Relaxed structures from a DFT study of Rh on Pb's site in Pb2ZrTiO6 (R3m)

They can include metastable forms and reference structures, such as a clean host or a free molecule. Learned potentials proposed many of the starting structures, and made any amorphous part.

A periodic cell (O36Pb11RhTi6Zr6, charge +3, atomic moments summing to 1.9 μB), relaxed in r2SCAN with forces of up to 0.27 eV/Å left:
60
Lattice="5.7339 -6.621 -4.7477 -2.867 8.2762 -4.7477 5.7339 6.621 4.7477" pbc="T T T"
O 3.845 2.577 -8.064
Ti 2.827 1.627 -6.124
O 4.314 0.799 -5.436
O 7.163 5.58 -5.431
O 1.471 5.841 -5.39
O 2.971 3.299 -5.307
O 5.722 -1.723 -5.246
O 4.409 5.9 -5.147
O 4.658 -4.413 -4.955
Pb 5.781 3.402 -4.898
Rh 7.985 8.658 -4.22
Zr 2.838 4.945 -3.972
Zr 5.781 0.015 -3.874
Zr 8.55 5.13 -3.94
O 8.318 6.994 -3.078
O 4.18 -0.818 -2.915
O 5.646 1.786 -2.903
O 7.047 4.122 -2.926
O 1.226 4.187 -2.929
O 2.786 6.715 -2.909
O 4.135 9.075 -2.856
Pb 8.585 2.022 -2.76
O 4.311 4.177 -2.768
O 1.342 9.034 -2.761
Pb 5.464 -3.243 -2.663
O 7.259 -0.782 -2.701
O 7.101 9.216 -2.65
Pb 3.031 1.656 -2.543
Pb 0.133 6.56 -2.481
Pb 5.475 6.561 -2.545
Ti 8.558 -1.76 -1.604
Ti 2.774 -1.595 -1.541
Ti 0.127 3.291 -1.53
Ti 5.698 3.378 -1.539
Ti 2.814 8.336 -1.546
O 7.255 2.528 -0.677
O 1.62 2.615 -0.724
O 2.984 0.012 -0.583
O 1.459 7.339 -0.558
O 4.271 7.38 -0.596
O 4.375 2.474 -0.501
O 5.769 4.968 -0.546
O 4.359 12.332 -0.535
O 7.269 7.42 -0.406
O 2.872 9.8 -0.385
Pb 5.521 -0.127 -0.166
O 9.163 -0.124 -0.247
Pb 2.884 5.076 -0.165
Pb 8.567 5.101 -0.114
Pb 5.549 10.048 -0.075
Zr 2.857 1.69 0.772
Zr 8.348 1.766 0.817
Zr 5.682 6.695 0.893
O 8.649 3.437 1.84
O 2.747 3.374 1.918
O 4.255 5.62 1.87
O 7.175 5.702 1.933
O 5.593 8.437 1.886
O 4.183 10.737 1.999
Pb 5.626 3.554 2.16

A periodic cell (O36Pb11RhTi6Zr6, charge +2, atomic moments summing to 1 μB), relaxed in r2SCAN with forces of up to 0.31 eV/Å left:
60
Lattice="5.7339 -6.621 -4.7477 -2.867 8.2762 -4.7477 5.7339 6.621 4.7477" pbc="T T T"
O 3.835 2.568 -7.879
Ti 2.861 1.66 -6.137
O 4.309 0.805 -5.375
O 7.127 5.557 -5.376
O 1.436 5.82 -5.304
O 5.737 -1.764 -5.193
O 2.855 3.277 -5.237
O 4.361 5.833 -5.188
O 4.681 -4.486 -4.987
Pb 5.838 3.418 -4.868
Rh 7.994 8.613 -4.229
Zr 2.901 4.944 -3.88
Zr 8.61 5.069 -3.931
Zr 5.756 0.007 -3.847
O 8.317 6.951 -3.126
O 5.831 1.783 -2.875
O 7.097 4.145 -2.871
O 1.253 4.21 -2.864
O 2.762 6.712 -2.868
O 4.208 -0.818 -2.843
O 1.32 8.99 -2.754
O 4.079 9.111 -2.82
O 7.281 -0.818 -2.719
Pb 8.441 1.965 -2.689
O 4.348 4.098 -2.739
O 7.058 9.124 -2.633
Pb 5.576 -3.253 -2.528
Pb 2.804 1.522 -2.491
Pb 0.2 6.554 -2.451
Pb 5.71 6.558 -2.442
Ti 2.812 -1.67 -1.5
Ti 8.583 -1.677 -1.491
Ti 0.096 3.275 -1.483
Ti 5.649 3.316 -1.491
Ti 2.865 8.275 -1.481
O 1.623 2.605 -0.665
O 7.279 2.51 -0.626
O 4.348 12.275 -0.56
O 2.929 -0.009 -0.549
O 5.781 4.925 -0.489
O 1.465 7.301 -0.536
O 7.247 7.341 -0.505
O 4.301 7.424 -0.541
O 4.41 2.411 -0.433
O 2.769 9.784 -0.361
O 9.05 -0.164 -0.23
Pb 5.488 -0.071 -0.091
Pb 8.533 5.046 -0.071
Pb 2.814 4.973 -0.049
Pb 5.688 9.992 -0.006
Zr 2.78 1.638 0.855
Zr 8.367 1.713 0.868
Zr 5.675 6.633 0.912
O 2.799 3.377 1.908
O 8.681 3.431 1.853
O 4.279 5.62 1.941
O 7.245 5.741 1.918
O 5.824 8.395 1.892
O 4.241 10.649 2.006
Pb 5.555 3.451 2.195

A periodic cell (O78Pb25RhTi13Zr13, charge +2, atomic moments summing to 0.9 μB), relaxed in r2SCAN:
130
Lattice="11.4679 -3.3105 4.7477 8.6009 1.6552 -9.4954 2.867 8.2762 9.4954" pbc="T T T"
O 9.594 2.557 -7.929
Ti 8.578 1.659 -6.166
O 10.071 0.803 -5.474
O 12.965 0.745 -5.307
O 7.237 0.768 -5.268
O 8.676 3.261 -5.257
Pb 11.449 3.372 -4.755
Rh 19.482 -1.317 -4.262
Zr 11.43 0.008 -3.885
Zr 17.015 0.088 -3.902
Zr 8.574 4.962 -3.867
O 12.917 -0.899 -2.853
O 15.61 -0.84 -2.875
O 11.442 1.766 -2.906
O 17.18 1.781 -2.906
O 7.029 4.107 -2.881
O 5.725 1.75 -2.841
O 10.08 4.108 -2.797
O 12.797 4.097 -2.849
O 18.556 -0.787 -2.66
Pb 11.497 6.677 -2.494
Pb 8.613 1.672 -2.4
Pb 14.234 1.688 -2.427
Ti 14.309 -1.651 -1.484
Ti 5.735 3.283 -1.474
Ti 11.448 3.34 -1.47
Ti 17.171 3.316 -1.478
O 9.999 7.203 -0.682
O 2.921 0.008 -0.592
O 15.753 2.444 -0.557
O 18.603 2.417 -0.586
O 7.2 2.497 -0.559
O 12.905 2.461 -0.602
O 12.923 7.384 -0.587
O 8.561 -0.036 -0.524
O 14.264 -0.007 -0.532
O 10.07 2.398 -0.522
O 4.361 2.46 -0.476
O 11.505 4.906 -0.461
O 17.222 4.924 -0.491
Pb 5.69 0.015 -0.081
Pb 11.477 -0.003 -0.065
Pb 17.118 0.044 -0.004
Pb 8.607 5.014 -0.046
Pb 14.32 5.035 -0.044
Zr 2.811 1.629 0.823
Zr 11.445 6.675 0.822
Zr 8.601 1.678 0.908
Zr 14.302 1.686 0.888
Zr 17.247 6.589 0.898
O 11.182 8.612 1.572
O 7.037 0.764 1.839
O 11.575 -1.55 1.892
O 4.272 0.734 1.942
O 15.788 0.769 1.915
O 12.689 0.9 1.858
O 2.838 3.348 1.899
O 8.675 3.403 1.915
O 19.934 3.425 1.861
O 14.281 3.464 1.863
O 7.241 5.726 1.885
O 9.948 5.815 1.9
O 15.662 5.81 1.899
O 12.955 5.874 1.919
O 9.954 0.595 2.022
O 18.775 5.866 2.022
Pb 8.472 -1.476 2.093
Pb 14.348 -1.723 2.261
Pb 17.248 3.26 2.321
Pb 5.646 3.362 2.303
Pb 11.453 3.375 2.297
Pb 14.456 8.146 2.26
Pb 8.501 8.243 2.27
Ti 5.665 0.03 3.213
Ti 11.54 -0.012 3.231
Ti 14.319 4.945 3.249
Ti 8.588 4.979 3.249
Ti 20.111 4.931 3.252
O 7.257 -0.852 4.067
O 13.087 -0.668 4.084
O 5.725 1.613 4.206
O 11.386 1.599 4.216
O 17.211 1.668 4.17
O 4.284 4.106 4.186
O 7.176 4.098 4.182
O 12.88 4.126 4.17
O 10.026 4.161 4.218
O 15.769 4.163 4.191
O 18.672 4.171 4.229
O 8.566 6.622 4.19
O 14.375 6.606 4.202
O 10.401 -1.178 4.462
O 20.533 6.454 4.477
Pb 14.324 1.595 4.709
Pb 8.575 1.805 4.699
Pb 5.727 6.627 4.709
Pb 11.425 6.569 4.727
Pb 17.019 6.564 4.697
Zr 5.724 3.316 5.638
Zr 11.464 3.303 5.638
Zr 17.177 3.296 5.633
Zr 8.6 8.279 5.627
O 12.975 2.389 6.631
O 15.695 2.37 6.638
O 5.759 5.066 6.615
O 11.528 5.052 6.64
O 17.19 5.052 6.64
O 4.395 7.372 6.622
O 7.082 7.395 6.618
O 12.761 7.457 6.622
O 9.948 2.436 6.658
O 7.243 2.452 6.662
O 10.069 7.331 6.653
Pb 11.386 0.086 7.008
Pb 8.568 5.02 7.07
Pb 14.317 4.972 7.086
Ti 14.301 1.649 8.004
Ti 5.72 6.624 8.002
Ti 11.46 6.622 8
O 14.317 3.302 8.925
O 7.176 5.781 8.929
O 15.766 5.771 8.943
O 18.636 5.826 8.934
O 12.885 0.843 8.974
O 10.063 5.75 8.957
O 12.911 5.807 8.954
Pb 11.499 3.319 9.456
Zr 14.334 4.977 10.411
O 8.601 6.729 11.333
O 12.862 3.986 11.378

A periodic cell (O36Pb11RhTi6Zr6, charge +2, atomic moments summing to 0.9 μB), relaxed in r2SCAN with forces of up to 0.27 eV/Å left:
60
Lattice="5.7339 -6.621 -4.7477 -2.867 8.2762 -4.7477 5.7339 6.621 4.7477" pbc="T T T"
O 4.2 2.462 -7.527
Ti 2.821 1.72 -6.202
O 5.702 -1.564 -5.444
O 1.449 5.799 -5.379
O 4.326 5.733 -5.341
O 7.153 5.789 -5.291
O 4.198 0.898 -5.181
O 2.714 3.257 -5.181
Pb 5.742 3.263 -4.866
Pb 0.013 3.433 -4.856
Zr 2.957 4.997 -3.996
Rh -1.388 7.408 -3.957
Zr 5.65 0.04 -3.924
Zr 8.553 4.883 -3.91
O 7.154 -0.969 -2.911
O 4.187 -0.933 -2.891
O 5.862 1.733 -2.88
O 0.185 1.831 -2.881
O 1.206 4.347 -2.943
O 4.217 8.955 -2.905
O 1.512 9.095 -2.887
O 4.275 3.977 -2.834
O 7.045 4.119 -2.819
O 2.665 6.685 -2.843
O 8.705 6.689 -2.802
O 7.088 8.905 -2.688
Pb 5.918 -3.091 -2.586
Pb 8.42 1.723 -2.474
Pb 2.815 1.796 -2.491
Pb 5.754 6.817 -2.458
Pb 0.472 6.4 -2.398
Ti 2.949 -1.787 -1.697
Ti 2.929 8.378 -1.592
Ti 8.688 -1.599 -1.48
Ti -0.063 3.232 -1.523
Ti 5.698 3.359 -1.494
O 1.351 7.439 -0.657
O 8.466 0.007 -0.568
O 4.335 2.36 -0.574
O 1.51 2.665 -0.596
O 7.183 7.267 -0.564
O 4.286 7.462 -0.573
O 2.715 -0.075 -0.498
O 7.141 2.458 -0.547
O 10.075 2.517 -0.476
O 5.669 4.896 -0.461
O 2.796 9.905 -0.543
O 4.344 12.405 -0.472
Pb 5.782 0.213 -0.157
Pb 8.453 5.091 -0.212
Pb 2.861 5.005 -0.059
Zr 8.737 1.607 0.835
Zr 2.87 1.709 0.86
Zr 5.706 6.681 0.907
O 2.881 3.419 1.879
O 4.199 5.749 1.91
O 7.188 5.658 1.858
O 4.265 10.582 1.9
O 8.503 3.313 1.959
Pb 5.709 3.519 2.191

A periodic cell (O78Pb25RhTi13Zr13, charge +2, atomic moments summing to 0.9 μB), relaxed in r2SCAN:
130
Lattice="11.4679 -3.3105 4.7477 8.6009 1.6552 -9.4954 2.867 8.2762 9.4954" pbc="T T T"
O 9.58 2.566 -7.889
Ti 8.572 1.646 -6.149
O 10.071 0.801 -5.465
O 7.229 0.692 -5.277
O 12.956 0.702 -5.31
O 8.613 3.204 -5.193
Pb 11.515 3.33 -4.794
Rh 19.494 -1.305 -4.245
Zr 11.418 -0.021 -3.888
Zr 17.004 0.069 -3.912
Zr 8.598 4.967 -3.871
O 15.584 -0.819 -2.852
O 11.44 1.746 -2.919
O 17.224 1.753 -2.918
O 6.983 4.128 -2.879
O 12.887 -0.917 -2.835
O 5.714 1.733 -2.836
O 12.741 4.123 -2.832
O 9.981 4.011 -2.718
O 18.532 -0.829 -2.647
Pb 11.576 6.76 -2.538
Pb 14.263 1.657 -2.423
Pb 8.706 1.757 -2.434
Ti 14.326 -1.682 -1.476
Ti 5.778 3.305 -1.466
Ti 11.459 3.348 -1.473
Ti 17.168 3.317 -1.473
O 10.026 7.205 -0.682
O 12.884 2.404 -0.606
O 18.6 2.386 -0.583
O 7.216 2.498 -0.567
O 12.951 7.305 -0.581
O 2.89 -0.042 -0.544
O 14.195 -0.041 -0.514
O 10.09 2.286 -0.504
O 4.37 2.397 -0.497
O 15.772 2.352 -0.545
O 8.492 -0.138 -0.371
O 11.428 4.836 -0.385
O 17.156 4.871 -0.44
Pb 11.596 0.052 -0.179
Pb 5.748 0.052 -0.082
Pb 8.659 5.046 -0.055
Pb 14.386 5.111 -0.053
Pb 17.151 0.077 -0.02
Zr 2.804 1.635 0.818
Zr 11.476 6.692 0.818
Zr 8.614 1.671 0.93
Zr 14.321 1.707 0.895
Zr 17.276 6.603 0.92
O 11.198 8.601 1.575
O 12.642 0.89 1.84
O 11.395 -1.554 1.905
O 15.716 0.679 1.935
O 6.92 0.907 1.854
O 2.861 3.357 1.887
O 8.689 3.413 1.906
O 14.285 3.44 1.881
O 19.938 3.401 1.88
O 7.21 5.692 1.923
O 15.63 5.827 1.903
O 9.924 5.862 1.913
O 4.172 0.684 1.98
O 12.882 5.773 1.955
Pb 8.753 -1.527 2.074
O 18.723 5.799 2.065
O 9.838 0.594 2.17
Pb 11.54 3.52 2.235
Pb 14.525 8.267 2.237
Pb 14.513 -1.605 2.268
Pb 5.698 3.329 2.303
Pb 17.347 3.328 2.319
Pb 8.575 8.206 2.289
Ti 5.711 0.012 3.215
Ti 11.565 0.019 3.215
Ti 20.142 4.932 3.26
Ti 8.59 4.959 3.252
Ti 14.342 4.955 3.261
O 7.263 -0.821 4.064
O 13.081 -0.678 4.067
O 5.627 1.586 4.238
O 17.171 1.646 4.199
O 7.185 4.038 4.19
O 4.291 4.107 4.199
O 12.909 4.071 4.192
O 10.041 4.168 4.216
O 15.795 4.183 4.196
O 8.519 6.589 4.224
O 14.325 6.568 4.245
O 11.345 1.54 4.295
O 18.7 4.119 4.253
O 10.395 -1.2 4.493
O 20.528 6.45 4.469
Pb 14.345 1.626 4.726
Pb 8.646 1.776 4.665
Pb 5.773 6.59 4.717
Pb 11.434 6.551 4.749
Pb 17.004 6.559 4.712
Zr 11.471 3.297 5.628
Zr 17.195 3.29 5.646
Zr 8.615 8.269 5.645
Zr 5.741 3.282 5.651
O 15.65 2.431 6.647
O 5.763 5.037 6.603
O 11.536 5.041 6.635
O 7.05 7.401 6.63
O 7.199 2.378 6.707
O 9.932 2.445 6.683
O 12.934 2.355 6.666
O 17.174 5.052 6.655
O 4.33 7.283 6.66
O 10.028 7.278 6.698
O 12.728 7.487 6.68
Pb 11.344 0.116 6.974
Pb 14.348 4.899 7.087
Pb 8.612 5.026 7.078
Ti 14.31 1.612 8.014
Ti 5.747 6.643 8.011
Ti 11.472 6.615 8.028
O 7.17 5.74 8.927
O 10.056 5.651 8.949
O 12.904 0.774 8.997
O 14.27 3.263 8.954
O 12.865 5.735 8.979
O 15.745 5.741 8.96
O 18.621 5.814 8.959
Pb 11.558 3.351 9.426
Zr 14.37 4.986 10.413
O 8.57 6.749 11.321
O 12.834 4.002 11.374

A periodic cell (O36Pb11RhTi6Zr6, charge +4, atomic moments summing to 2.9 μB), relaxed in r2SCAN with forces of up to 0.28 eV/Å left:
60
Lattice="5.7339 -6.621 -4.7477 -2.867 8.2762 -4.7477 5.7339 6.621 4.7477" pbc="T T T"
O 4.217 2.57 -7.335
Ti 2.962 1.718 -6.204
O 4.463 5.586 -5.303
O 5.63 -1.683 -5.203
O 4.234 0.829 -5.201
O 2.62 3.221 -5.173
O 1.538 5.98 -5.197
O 7.279 6.05 -5.246
Pb 2.962 -1.518 -4.841
Pb 5.742 3.373 -4.846
Rh 7.257 7.581 -4.129
Zr 5.767 0.036 -3.875
Zr 2.901 4.919 -3.91
Zr 8.707 4.884 -3.916
O 8.623 6.841 -3.03
O 0.157 1.812 -2.851
O 5.995 1.805 -2.864
O 6.871 4.558 -2.853
O 1.481 8.712 -2.923
O 7.187 9.008 -2.907
O 3.06 -3.181 -2.778
O 7.178 -1.039 -2.803
O 4.263 -0.782 -2.789
O 4.266 3.896 -2.797
O 3.506 6.655 -2.801
O 4.118 9.359 -2.758
O 1.322 4.366 -2.748
Pb 5.572 -3.173 -2.561
Pb 8.817 1.652 -2.465
Pb 0.086 6.536 -2.483
Pb 2.81 1.617 -2.429
Pb 5.603 6.349 -2.184
Ti 8.501 -1.814 -1.742
Ti 5.668 3.183 -1.528
Ti 2.891 8.323 -1.5
Ti 2.836 -1.623 -1.443
Ti 0.019 3.289 -1.401
O 7.098 7.241 -0.745
O 1.529 7.263 -0.63
O 2.812 0.003 -0.53
O 4.426 2.3 -0.498
O 10.085 2.447 -0.504
O 1.555 2.622 -0.483
O 7.225 2.674 -0.545
O 5.45 4.969 -0.515
O 4.374 7.614 -0.493
O 2.611 9.92 -0.48
O 4.392 12.242 -0.534
O 8.643 -0.044 -0.386
Pb 2.832 4.896 -0.265
Pb 5.64 -0.019 -0.115
Pb 5.806 9.866 -0.097
Zr 8.477 1.845 0.844
Zr 2.763 1.526 0.898
Zr 5.724 6.615 1.009
O 3.143 3.324 1.948
O 7.252 5.653 1.899
O 4.138 5.898 1.971
O 4.271 10.606 1.985
Pb 5.804 3.346 2.198

A periodic cell (O78Pb25RhTi13Zr13, charge +4, atomic moments summing to 2.9 μB), relaxed in r2SCAN:
130
Lattice="11.4679 -3.3105 4.7477 8.6009 1.6552 -9.4954 2.867 8.2762 9.4954" pbc="T T T"
O 9.928 2.601 -7.351
Ti 8.695 1.705 -6.197
O 12.908 0.749 -5.354
O 15.756 0.851 -5.369
O 9.945 0.817 -5.201
O 8.358 3.206 -5.191
Pb 11.524 3.346 -4.83
Zr 11.512 -0.012 -3.873
Zr 17.082 0.193 -3.929
Zr 8.617 4.956 -3.915
O 18.675 -0.906 -2.982
O 11.642 1.74 -2.856
O 5.93 1.798 -2.908
O 17.292 1.827 -2.865
O 10.036 3.953 -2.871
O 7.006 4.314 -2.87
O 12.736 4.264 -2.875
O 15.637 -0.673 -2.846
Pb 11.675 6.599 -2.572
Pb 8.639 1.695 -2.486
Pb 14.364 1.795 -2.452
Ti 14.36 -1.567 -1.498
Ti 5.704 3.292 -1.538
Ti 11.459 3.287 -1.529
Ti 17.236 3.348 -1.501
O 8.528 0.015 -0.567
O 4.363 2.403 -0.592
O 10.124 2.368 -0.58
O 7.246 2.645 -0.577
O 12.969 2.616 -0.574
O 18.72 2.593 -0.608
O 17.085 4.989 -0.554
O 13.009 7.258 -0.575
O 10.176 7.718 -0.584
O 2.839 -0.003 -0.547
O 14.228 0.005 -0.546
O 15.844 2.436 -0.54
O 11.274 4.968 -0.542
Pb 8.537 4.956 -0.168
Pb 5.633 0.038 -0.082
Pb 17.195 0.045 -0.102
Pb 11.44 0.06 -0.065
Pb 14.493 4.957 -0.119
Zr 8.564 1.689 0.84
Zr 11.571 6.491 0.788
Zr 2.718 1.578 0.877
Zr 14.323 1.683 0.879
O 11.528 8.508 1.642
O 10.037 0.675 1.823
O 3.032 3.408 1.811
O 20.257 3.426 1.843
O 8.869 3.467 1.841
O 7.182 5.564 1.837
O 15.594 5.934 1.844
O 11.578 -1.518 1.879
O 15.792 0.701 1.87
O 4.35 0.804 1.854
O 7.059 0.855 1.884
O 12.733 0.945 1.881
O 14.519 3.433 1.913
O 9.764 6.236 1.862
O 12.88 5.667 1.97
O 18.631 5.711 1.963
Pb 8.708 -1.473 2.18
Pb 5.513 3.224 2.196
Pb 17.153 3.194 2.219
Pb 14.513 8.144 2.248
Pb 14.299 -1.666 2.311
Pb 11.501 3.216 2.265
Pb 8.442 8 2.485
Ti 19.963 4.879 2.976
Ti 5.699 0.029 3.205
Ti 8.559 4.864 3.191
Ti 11.452 -0.023 3.254
Ti 14.373 4.953 3.271
O 9.982 8.867 3.908
O 9.987 -0.782 4.135
O 18.797 3.976 4.128
O 10.112 4.305 4.135
O 12.949 -0.675 4.209
O 5.587 1.638 4.193
O 11.32 1.688 4.152
O 17.066 1.674 4.165
O 7.287 4.001 4.197
O 13.025 4.049 4.223
O 4.331 4.217 4.157
O 15.908 4.353 4.238
O 8.332 6.615 4.163
O 14.271 6.636 4.173
O 20.137 6.572 4.305
Pb 11.526 6.64 4.647
Pb 17.227 6.605 4.643
Pb 14.304 1.584 4.666
Pb 8.681 1.751 4.65
Pb 5.726 6.645 4.677
Rh 21.625 5.919 5.308
Zr 17.197 3.238 5.568
Zr 5.769 3.317 5.588
Zr 11.484 3.363 5.581
Zr 8.606 8.303 5.651
O 12.856 2.265 6.636
O 9.879 2.586 6.594
O 15.62 2.597 6.64
O 17.814 4.995 6.599
O 5.803 5.081 6.579
O 15.86 7.139 6.551
O 4.331 7.309 6.649
O 10.115 7.333 6.57
O 7.043 7.535 6.624
O 7.158 2.358 6.669
O 11.601 5.051 6.658
O 12.849 7.443 6.662
Pb 11.508 0.144 6.982
Pb 8.618 5.003 7.016
Pb 14.309 5.046 7.035
Ti 14.338 1.671 7.969
Ti 5.715 6.644 7.997
Ti 11.489 6.672 7.973
O 12.975 0.648 8.879
O 10.103 5.719 8.917
O 15.867 5.677 8.88
O 7.223 5.874 8.882
O 12.935 5.859 8.944
O 18.738 5.921 8.908
O 14.155 3.275 8.96
Pb 11.613 3.46 9.248
Zr 8.628 5.005 10.32
Zr 14.353 4.992 10.401
O 12.712 4.247 11.31
O 8.557 6.759 11.325

A periodic cell (O36Pb11RhTi6Zr6, charge +4, net moment 3 μB), relaxed in HSE06 with forces of up to 0.19 eV/Å left:
60
Lattice="5.7339 -6.621 -4.7477 -2.867 8.2762 -4.7477 5.7339 6.621 4.7477" pbc="T T T"
O 4.04 2.37 -7.856
Ti 2.756 1.696 -6.169
O 4.472 0.934 -5.543
O 5.563 -1.556 -5.427
O 1.467 5.877 -5.433
O 4.315 5.743 -5.277
O 7.116 5.814 -5.282
Pb 3.055 -1.676 -5.173
O 2.791 3.192 -5.135
Pb 5.592 3.302 -4.865
Pb -0.034 3.445 -4.784
Rh -1.59 7.447 -4.148
Zr 8.452 4.768 -3.956
Zr 2.89 5.063 -3.959
Zr 5.739 0.063 -3.891
O 4.114 -0.874 -2.989
O 5.68 1.76 -2.867
O 0.184 1.894 -2.902
O 1.029 4.618 -2.93
O 8.673 6.652 -2.945
O 4.101 9.107 -2.92
O 7.07 -0.978 -2.824
O 4.127 3.986 -2.766
O 6.907 4.179 -2.819
O 2.822 6.718 -2.809
O 1.12 8.698 -2.766
Pb 5.99 -3.06 -2.561
O 7.076 8.899 -2.613
Pb 2.978 1.874 -2.509
Pb 8.63 1.643 -2.442
Pb 5.802 6.652 -2.438
Pb 0.467 6.643 -2.235
Ti 3.011 -1.744 -1.79
Ti 8.741 -1.626 -1.469
Ti -0.011 3.253 -1.498
Ti 5.769 3.348 -1.458
Ti 3.039 8.314 -1.545
O 7.147 2.524 -0.551
O 1.515 2.706 -0.621
O 4.395 7.546 -0.579
O 2.768 9.889 -0.602
O 2.593 -0.094 -0.497
O 8.448 0.006 -0.513
O 4.364 2.32 -0.476
O 10.076 2.523 -0.472
O 7.321 7.233 -0.504
O 1.572 7.284 -0.484
O 5.595 4.912 -0.444
O 4.3 12.447 -0.371
Pb 5.926 0.092 -0.184
Pb 2.984 5.098 -0.093
Zr 2.903 1.768 0.814
Zr 8.772 1.569 0.876
Zr 5.816 6.651 0.963
O 2.846 3.365 1.948
O 4.137 5.862 1.899
O 4.111 10.518 1.934
O 8.472 3.317 1.974
O 7.106 5.583 1.982
Pb 5.953 3.454 2.058

A periodic cell (O36Pb11RhTi6Zr6, charge +3, net moment 2 μB), relaxed in HSE06 with forces of up to 0.23 eV/Å left:
60
Lattice="5.7339 -6.621 -4.7477 -2.867 8.2762 -4.7477 5.7339 6.621 4.7477" pbc="T T T"
O 4.249 2.373 -7.577
Ti 2.806 1.746 -6.182
O 5.601 -1.571 -5.472
O 1.439 5.812 -5.397
O 4.318 5.762 -5.325
O 7.13 5.796 -5.283
O 4.129 0.824 -5.207
O 2.751 3.245 -5.19
Pb 2.92 -1.433 -5.048
Pb 5.693 3.301 -4.835
Pb -0.027 3.419 -4.806
Zr 2.936 5.03 -4.024
Rh -1.375 7.38 -3.968
Zr 5.678 0.076 -3.918
Zr 8.51 4.794 -3.942
O 1.154 4.365 -2.96
O 4.166 -0.954 -2.927
O 7.123 -0.932 -2.914
O 0.122 1.823 -2.878
O 5.736 1.758 -2.891
O 8.777 6.647 -2.883
O 4.221 8.942 -2.891
O 1.528 9.102 -2.908
O 4.208 3.999 -2.834
O 6.976 4.131 -2.825
O 2.617 6.682 -2.845
O 7.115 8.88 -2.697
Pb 6.018 -3.026 -2.626
Pb 2.93 1.919 -2.495
Pb 8.544 1.713 -2.421
Pb 5.749 6.799 -2.445
Pb 0.487 6.362 -2.349
Ti 2.994 -1.828 -1.748
Ti 2.934 8.377 -1.615
Ti 8.731 -1.594 -1.457
Ti -0.037 3.189 -1.5
Ti 5.747 3.368 -1.468
O 1.306 7.431 -0.669
O 8.497 0.009 -0.552
O 4.306 2.361 -0.579
O 1.474 2.661 -0.594
O 7.172 7.271 -0.582
O 4.244 7.433 -0.586
O 2.784 9.871 -0.551
O 7.103 2.445 -0.545
O 10.052 2.498 -0.494
O 2.673 -0.12 -0.39
O 5.61 4.872 -0.438
O 4.335 12.406 -0.4
Pb 5.815 0.236 -0.151
Pb 2.958 5.111 -0.069
Zr 8.769 1.584 0.855
Zr 2.929 1.773 0.889
Zr 5.767 6.675 0.922
O 2.834 3.439 1.909
O 7.163 5.626 1.905
O 4.19 5.768 1.897
O 4.189 10.531 1.893
O 8.469 3.279 2.005
Pb 5.828 3.576 2.14

A periodic cell (O36Pb11RhTi6Zr6, charge +2, net moment 1 μB), relaxed in HSE06 with forces of up to 0.12 eV/Å left:
60
Lattice="5.7339 -6.621 -4.7477 -2.867 8.2762 -4.7477 5.7339 6.621 4.7477" pbc="T T T"
O 3.977 2.561 -8.03
Ti 2.692 1.598 -6.256
O 5.657 -1.665 -5.378
O 4.476 1.028 -5.377
O 2.919 3.319 -5.391
O 4.29 5.8 -5.283
O 7.164 5.811 -5.269
O 1.361 5.928 -5.244
O 4.744 -4.464 -5.012
O 1.634 0.77 -5.002
Pb 5.644 3.304 -4.84
Pb 3.065 8.138 -4.831
Zr 5.639 -0.022 -3.903
Zr 2.825 4.915 -3.933
Zr 8.544 5.068 -3.889
O 7.151 -0.988 -2.916
O 1.298 3.991 -2.912
O 4.363 4 -2.88
O 7.131 4.016 -2.883
O 3.018 6.62 -2.851
O 4.205 9.041 -2.882
O 4.071 -0.767 -2.839
O 5.865 1.688 -2.842
O 1.389 8.856 -2.781
Pb 2.871 1.668 -2.618
Pb 8.328 1.767 -2.615
O 8.708 6.58 -2.616
O 7.009 8.838 -2.58
Pb 5.951 -3.308 -2.534
Pb 5.508 6.615 -2.514
Pb -0.123 6.775 -2.484
O 0.268 1.366 -2.367
Ti -0.037 3.477 -1.692
Ti 2.873 -1.711 -1.589
Ti 8.654 -1.65 -1.474
Ti 5.744 3.323 -1.518
Ti 2.843 8.278 -1.485
O 2.387 0.09 -0.709
O 7.328 2.576 -0.573
O 5.79 4.947 -0.609
O 8.453 -0.051 -0.549
O 4.442 2.402 -0.511
O 1.556 2.604 -0.544
O 1.577 7.299 -0.49
O 4.399 7.458 -0.527
O 2.891 9.831 -0.533
Pb 5.568 10.093 -0.455
O 4.345 12.228 -0.534
Rh 0.579 0.977 -0.391
Pb 8.367 4.981 -0.203
Pb 2.76 5.137 -0.062
Zr 8.688 1.571 0.851
Zr 3.071 1.718 0.851
Zr 5.683 6.592 0.924
O 7.105 5.393 1.797
O 4.156 5.642 1.846
O 4.292 10.465 1.942
O 2.808 3.279 1.999
O 8.672 3.257 2.023
Pb 5.812 3.415 2.261
